Computed values

PET-OMat-S (machine-learned potential) run on PbHgS2 (P-4m2) finished: average volume per atom = 31.5 Å³ per atom
DFT-LDA run on SiGe (Imm2), -1% biaxial strain in the (001) plane finished: average volume per atom = 21.5 Å³ per atom
MACE-MPA-0 (machine-learned potential) run on Mn2Co3Pd3 intermetallic (P-4m2) finished: average volume per atom = 13.5 Å³ per atom
DFT (PBEsol) run on SnZrTe3 (tin zirconium telluride) (R3m) finished: average volume per atom = 36.5 Å³ per atom
DFT (PBEsol) run on ordered Hf0.5Zr0.5Se2 (P-4m2) finished: average volume per atom = 23.1 Å³ per atom
DFT (PBE) run on B3 TiC finished: average volume per atom = 13.2 Å³ per atom; vs observed: TiC (Fm-3m): volume = 10.13 Å³/atom (diffraction)
PBE+D3(BJ) run on Ga2AlP2N (P3m1) finished: average volume per atom = 17.4 Å³ per atom
SevenNet-l3i5 (machine-learned potential) run on ordered Si0.5Ge0.25Sn0.25 (P3m1) finished: average volume per atom = 24.7 Å³ per atom
DFT (PBE) run on IrCo3Si4 (R3), -1% uniaxial strain along [0001] finished: average volume per atom = 11.6 Å³ per atom
WC run on bcc Fe finished: average volume per atom = 10.9 Å³ per atom; vs observed: volume = 11.70 Å³/atom (8 K, diffraction)
SevenNet-l3i5 (machine-learned potential) run on PbSnO3 (lead tin oxide) (I4/m), -1% equibiaxial strain in (001) finished: average volume per atom = 17.7 Å³ per atom; vs observed: unstrained PbSnO3 (Fd-3m): volume = 15.39 Å³/atom (diffraction)
optB88-vdW run on AuO2 (gold oxide) (R-3m) finished: average volume per atom = 12.8 Å³ per atom
DFT (PBE) run on Li2CdSiTe4 (I-4) finished: average volume per atom = 31.7 Å³ per atom
RPBE run on SrLaAlO4 (strontium lanthanum aluminum oxide) (I4mm) finished: average volume per atom = 13.3 Å³ per atom
r2SCAN meta-GGA run on half-Heusler PdMnSb finished: average volume per atom = 19.9 Å³ per atom; vs observed: volume = 20.16 Å³/atom (diffraction)
DFT (PBEsol) run on Co2RuPd2Si5 (cobalt ruthenium palladium silicide) (P4mm) finished: average volume per atom = 12.2 Å³ per atom
DFT (PBE) run on SrGaSnH (P3m1) finished: average volume per atom = 22.6 Å³ per atom; vs observed: volume = 22.59 Å³/atom (diffraction)
DFT-LDA run on NbMo2N3 (P-3m1) finished: average volume per atom = 10.0 Å³ per atom
DFT (PBEsol) run on A15 Nb3Pt (Pm-3n), +2% uniaxial strain along [110] finished: average volume per atom = 17.0 Å³ per atom; vs observed: unstrained Nb3Pt (Pm-3n): volume = 17.16 Å³/atom (diffraction)
PET-MAD-S 1.6 (machine-learned potential) run on rock-salt PbS finished: average volume per atom = 26.8 Å³ per atom; vs observed: volume = 25.86 Å³/atom (120 K, diffraction)
MACE-MPA-0 (machine-learned potential) run on Co2IrPd2Si5 (cobalt iridium palladium silicide) (P4mm), at p = 9 GPa (remark: doubtful: it relaxed to a cell whose proportions differ from the given one's by over 8%) finished: average volume per atom = 12.1 Å³ per atom
DFT-LDA run on ordered Sn0.25Si0.25Ge0.5 (P3m1), uniaxially strained by -3% along [11-20] finished: average volume per atom = 23.9 Å³ per atom
DFT-LDA run on Ru3Al2 intermetallic (P-6m2) finished: average volume per atom = 15.0 Å³ per atom
r2SCAN meta-GGA run on ZrNb2N3 (zirconium niobium nitride) (Immm), -1% equibiaxial strain in (001) finished: average volume per atom = 11.1 Å³ per atom